Simulation summary

| Crystal | Space group | Theory | Volume [Å^3/atom] | expt. |
|---|---|---|---|---|
| rhombohedral NaMoO$_{2}$ | R$\bar{3}$m | PET-OMAD-S (machine-learned potential) | 10 | - |
| rhombohedral RbLaO$_{2}$ | R$\bar{3}$m | AM05 | 20 | volume 19.82 Å³/atom (diffraction) |
| orthorhombic ordered Zr$_{0.75}$Hf$_{0.25}$Se$_{2}$ | Pmm2 | PBE+D3(BJ) | 26 | - |
| tetragonal Ru$_{2}$PtNi$_{2}$Al$_{5}$ | P4/mmm | r2SCAN | 13 | - |
| orthorhombic ordered Ta$_{0.25}$Nb$_{0.75}$O$_{2}$ | Cmmm | PBE | 12 | - |
| orthorhombic W$_{2}$MoGe$_{6}$ | C222 | r2SCAN+D3(BJ)-ATM | 15 | - |
| L12 TiCo3 | Pm-3m | PBEsol | 11 | volume 11.38 Å³/atom (diffraction) |
| monoclinic Pd$_{2}$Co$_{3}$ | C2/m | PBEsol | 12 | - |
| orthorhombic ordered Ga$_{0.5}$Al$_{0.5}$N | Pmn2$_{1}$ | PET-MAD-S 1.6 (machine-learned potential) | 11 | - |
| orthorhombic SnGeHfSiO$_{8}$ | Imm2 | r2SCAN | 10 | - |
| cubic ordered Sn$_{0.25}$Ge$_{0.75}$Se | Pm$\bar{3}$m | LDA | 22 | - |
| orthorhombic PdAuSn$_{8}$ | C222 | MACE-MPA-0 (machine-learned potential) | 25 | - |
| tetragonal Mg$_{2}$CdPbF$_{8}$ | I4/mmm | PBEsol | 13 | - |
| monoclinic ordered Hf$_{0.5}$Zr$_{0.5}$O$_{2}$ | Pc | SevenNet-l3i5 (machine-learned potential) | 12 | - |
| monoclinic Ga$_{4}$PAs$_{2}$Sb | Cm | PBE | 24 | - |
| PbSc2SnO6 | R3 | LDA | 13 | - |
| monoclinic ordered Sn$_{0.125}$Si$_{0.375}$Ge$_{0.5}$ | Cm | PBEsol | 23 | - |
| CuGaSeS | P4/mmm | r2SCAN | 17 | - |
| Zn4TeSSe2 | Pm | Stillinger-Weber (force field) | 24 | - |
| orthorhombic Re$_{2}$MoO$_{9}$ | Cmmm | PBE | 15 | - |
| orthorhombic GeS | - | rev-vdW-DF2 | 21 | volume 20.48 Å³/atom (diffraction) |
| Sc3InGa2N6 | C2 | PET-OMat-S+D3(BJ) (machine-learned potential) | 11 | - |
| Os3RuP8 | C2/m | PBEsol | 14 | - |
| monoclinic Cu$_{4}$Mn$_{2}$SiGeS$_{8}$ | Pm | r2SCAN | 19 | - |
| monoclinic Al$_{6}$Ga$_{2}$P$_{7}$Sb | Cm | GFN1-xTB (tight binding) | 22 | - |
| hexagonal LuAl$_{3}$ | P6$_{3}$/mmc | PBEsol | 18 | - |
| cubic Li$_{3}$Ag | Fm$\bar{3}$m | PET-OMat-S (machine-learned potential) | 17 | - |
| hexagonal Cs$_{5}$AgS$_{3}$ | P$\bar{6}$2m | PET-OMAD-S+D3(BJ) (machine-learned potential) | 35 | - |
| trigonal Pd$_{3}$P$_{2}$S$_{8}$ | P$\bar{3}$m1 | LDA | 21 | volume 22.54 Å³/atom (diffraction) |
| tetragonal ordered Cs$_{0.5}$Rb$_{0.5}$Au | P4/mmm | LDA | 32 | - |
| triclinic Ga$_{2}$ScAlO$_{6}$ | P1 | MACE-MPA-0 (machine-learned potential) | 11 | - |
| tetragonal PdPb$_{2}$ | I4/mcm | PBE | 24 | volume 22.95 Å³/atom (diffraction) |